| Formula | Symmetry | Theory | Heat of formation [eV atom⁻¹] | experiment |
|---|---|---|---|---|
| SrCa3Zr16C12N8 | R-3m | r2SCAN | -1.28 | - |
| WVBiO7 | P21, No. 4 | r2SCAN+rVV10 | -2.13 | - |
| Li3MgBeAl7Sb4Te8 | P1 | r2SCAN+rVV10 | -0.59 | - |
| GaCaCsTe3 | Cmcm, No. 63 | HSE06+D3 | -1.17 | - |
| La4Cu2O4(SO4)Se2 | Ccce | HSEsol | -2.58 | - |
| In2Se | P63/mmc, No. 194 | r2SCAN+rVV10 | -0.36 | - |
| Hf12PN15 | R3, No. 146 | r2SCANh | -1.67 | - |
| ZnSnTeO6 | Pbcn | HSE06 | -1.26 | - |
| Bi2Sr9Te6 | P-31m, No. 162 | r2SCAN+rVV10 | -1.69 | - |
| Sn17Ti5Bi2O48 | P1, No. 1 | r2SCANh | -2.08 | - |
| CuScS2 | P-3m1 | r2SCAN+rVV10 | -1.41 | - |
| MgGd2O2Se2 | R-3m, No. 166 | r2SCAN | -2.81 | - |
| Y11NaC6 | R-3m, No. 166 | r2SCAN | -0.33 | - |
| Mg5Ni2O8 | Immm | r2SCAN+U | -2.39 | - |
| Pt4YBa | R-3m, No. 166 | r2SCAN | -1.01 | - |
| 2H-TaS2 | - | r2SCAN+rVV10 | -1.21 | formation enthalpy = -354 kJ/mol, or -1.223 eV/atom (powder, Kubaschewski's thermochemical tables) |